With GGA-PBEsol, we obtain for HfZr2Ti2N5 in Immm a density of electronic states g(E) within roughly 0.2 eV on either side of the Fermi level of 0.378 states/eV per atom.
With r²SCAN, we obtain for Ba3ZrTi2O9 in Pmm2 (uniaxial strain ε = -2% along [001]) an a of 4.093 Å, a b of 12.16 Å, a lattice constant c of 4.076 Å, a density of 6.082 g cm⁻³, an average nearest-neighbour interatomic distance of 2.126 Å and a shortest center-to-vertex distance in the O coordination polyhedron of 1.846 Å.
Calculations on MgLa2TiO6 in P21/c with GGA-PBEsol yield an atomic volume of 12.0 A^3/atom. When it is measured, the volume is 12.10 Å³/atom (diffraction).
Calculations on Fe9PtSn2 in Cmmm (uniaxial strain ε = +1.2% along [100]) with GGA-PBEsol yield a density of electronic states g(E) within roughly 0.4 eV on either side of the Fermi level of 0.893 states/eV per atom, a degree of spin polarisation around EF of -35.11 %, a maximum site-projected spin moment of 2.362 μB, a strain-induced change in total energy of 0.923 meV per atom and a stress along the uniaxial loading direction (positive for tension) of 1.660 GPa.
With PET-MAD-S 1.6 (machine-learned potential), we obtain for A15 Nb3Sb (uniaxial strain ε = -1% along [110]) an atomic volume of 18.4 A^3/atom. Measurements on unstrained Nb3Sb (Pm-3n) find a volume of 18.19 Å³/atom (diffraction).
With GGA-PBE, we obtain for cubic SrTiO3 an atomic volume of 12.2 A^3/atom. Experiment gives it a volume of 11.91 Å³/atom (diffraction).
With LDA, we obtain for Ga3Al in I4/mmm (at 8 gigapascals) an atomic volume of 15.3 A^3/atom.
Calculations on TaNb2W4Al in P4/mmm ((110) in-plane biaxial strain of +3.6%) with GGA-PBE yield a density of electronic states g(E) within roughly 0.2 eV on either side of the Fermi level of 0.950 states/eV per atom, a strain-induced change in total energy of 35.05 meV per atom and an average in-plane normal stress (+ tensile, − compressive) of 8.850 GPa.